Calculated properties

DFT-PBEsol gives Mg4CuGaO6 (P2/m) (at 2 GPa) an average electron effective mass of 0.57 m_0. GLLB-SC gives cubic muriate of potash (KCl) (Fm-3m, no. 225) (at 3 GPa) a hole effective mass (harmonic mean over directions) of 1.788 m_0. DFT-PBE gives trigonal NbSiC2 (P3m1, no. 156) a density of electronic states g(E) within roughly 0.4 eV on either side of the Fermi level of 0.284 states/eV per atom. RPBE predicts that hexagonal Ti3Co3Ge2Si (P-6, no. 174) has a density of electronic states g(E) within roughly 0.2 eV on either side of the Fermi level of 0.774 states/eV per atom. PET-OMat-S+D3(BJ) (machine-learned potential) gives monoclinic W2Se3S (Cm, no. 8) ((100) biaxial strain, ε = +1.5%) a strain energy of 6.135 meV atom⁻¹ and an average of the two in-plane principal stresses (tension taken as positive) of 3.320 GPa. DFT-PBEsol predicts that L12 FeNi3 (Pm-3m, no. 221) (+1% uniaxial deformation along [111]) has a total magnetic moment per atom of 1.19 μ_B/atom. Experimentally, unstrained FeNi3 (Cu3Au type, Pm-3m) has a saturation moment per atom of 1.2 μB (ordered, approximate). PET-OMat-S (machine-learned potential) gives monoclinic WPt6Al6 (Cm, no. 8) ((001) biaxial strain, ε = -3%) a strain energy of 12.23 meV atom⁻¹ and an average of the two in-plane principal stresses (tension taken as positive) of -0.222 GPa. DFT-PBE predicts that rhombohedral Nb5C2N3 (R-3m, no. 166) ((10-10) biaxial strain, ε = -1%) (remark: doubtful) has a density of electronic states g(E) within roughly 0.2 eV on either side of the Fermi level of 0.415 states/eV per atom. DFT-PBEsol predicts that GaSn2 (Fm-3m) (on the lattice of AgSn2) has a mean nearest-neighbour (NN) spacing of 2.891 Å and a Ga-site bond length averaged over the 8 nearest neighbours of 2.891 Å. DFT-PBEsol predicts that orthorhombic Ge3CO8 (Cmmm, no. 65) has a hole effective mass (harmonic mean over directions) of 1.477 m_0. DFT-PBE gives monoclinic Ca2WMoO8 (C2, no. 5) (remark: doubtful) a hole effective mass (harmonic mean over directions) of 3.617 m_0. DFT-PBE gives KP2 (Fd-3m) (remark: doubtful) a density of electronic states g(E) within roughly 0.2 eV on either side of the Fermi level of 0.826 states/eV per atom. DFT-PBE predicts that rhombohedral LaBiAl2O6 (R32, no. 155) has a cell volume per atom of 11.1 A^3/atom. PET-OMat-S (machine-learned potential) predicts that tetragonal Ta2RuCu (P4mm, no. 99) has a c44 of 103.1 GPa, a Poisson's ratio (Voigt–Reuss–Hill average) of 0.340, a polycrystalline P-wave velocity of 4.660 km s⁻¹, a polycrystalline shear wave velocity of 2.295 km s⁻¹ and a Debye temperature derived from elastic moduli of 307.0 K. DFT-PBEsol gives Ru2Ni2Cu (C2/m) (-2.4% biaxial strain in the (100) plane) a longest Ni bond length in the first coordination shell of 2.620 Å and a strain along the (100) plane normal of 2.523 %. rSCAN gives B2 PdAl (Pm-3m) a cell volume per atom of 14.3 A^3/atom. GFN1-xTB (tight binding) predicts that 3R-MoSSe (+1% uniaxial deformation along [11-20]) has a cell volume per atom of 18.8 A^3/atom. DFT-PBEsol predicts that tetragonal CoNiSi4 (P4/mmm, no. 123) (+1.5% uniaxial deformation along [100]) has a calculated Eg of 0.00 eV. HSE06@PBE predicts that a nanosheet of tin(II) sulfide (SnS) has a calculated Eg of 1.98 eV. DFT-PBEsol predicts that monoclinic Zr3SiO8 (P2/m, no. 10) has a formation energy per atom of -3.18 eV per atom. DFT-PBE gives tetragonal HfVN2 (P4/mmm, no. 123) (ferromagnetic configuration) a density of electronic states g(E) within roughly 0.4 eV on either side of the Fermi level of 0.658 states/eV per atom, a spin polarization near the Fermi level of 38.51 % and a largest local spin magnetic moment μ_spin of 1.028 Bohr magnetons. PET-MAD-S 1.6 (machine-learned potential) predicts that TaMo3As4 (Cmc21) has a cell volume per atom of 16.8 A^3/atom. DFT-PBEsol predicts that willemite-II Si3N4 (I-43d) (at 16 GPa) has a cell volume per atom of 9.1 A^3/atom. Experimentally, Si3N4 (P63/m) at ambient pressure has a volume of 10.39 Å³/atom (150 K, diffraction). DFT-PBEsol predicts that monoclinic Sn2Ge3SeTe4 (Cm, no. 8) has a cell volume per atom of 27.6 A^3/atom. DFT-PBE predicts that KNaH2S2 (Pm) (-1% biaxial strain in the (001) plane) has a wavenumber of the lowest-lying optical phonon at the Brillouin zone centre (negative if imaginary) of 44.41 cm-1, a mean electronic dielectric constant ε∞ of 2.984 and a n_avg (long-wavelength limit, mean over directions) of 1.727. PET-OMat-S+D3(BJ) (machine-learned potential) predicts that GeSSe (Cc) (remark: doubtful: it relaxed to a cell whose proportions differ from the given one's by over 8%) has a relative energy E_rel (reference: I212121 ordering) of 1.872 meV atom⁻¹. HSE06@PBE predicts that 2H-molybdenum(IV) telluride ((0001) biaxial strain, ε = +1.5%) has a calculated smallest direct gap of 1.401 eV. As measured, unstrained MoTe2 (P63/mmc) has a smallest direct gap of 1.06 eV (spectroscopic ellipsometry). PBE0@PBE gives tetragonal MgSnZn2O4 (P-42m, no. 111) (at 8 GPa) a calculated Eg of 2.05 eV. DFT-PBE predicts that hexagonal MoCrC2 (P6_3/mmc, no. 194) (remark: doubtful: the average over energy may be far from the value at the Fermi level itself, and can even change the other way) has a density of electronic states g(E) within roughly 0.2 eV on either side of the Fermi level of 0.317 states/eV per atom. PET-MAD-S 1.6 (machine-learned potential) predicts that tetragonal In3As2Sb (I-4m2, no. 119) has a Hill-averaged shear modulus GH of 23.38 GPa, a Hill-averaged Young's modulus of 60.83 GPa, a c11 of 86.85 GPa, a c12 of 24.57 GPa, a c13 of 41.10 GPa and a c33 of 70.81 GPa. PBE+D3(BJ) predicts that Cd2SeTe (R3m) has a formation energy per atom of -0.42 eV per atom. mBJ predicts that tetragonal Li4PbSe2I2 (P4/mmm, no. 123) (+2.4% uniaxial deformation along [100]) has a calculated Eg of 1.31 eV.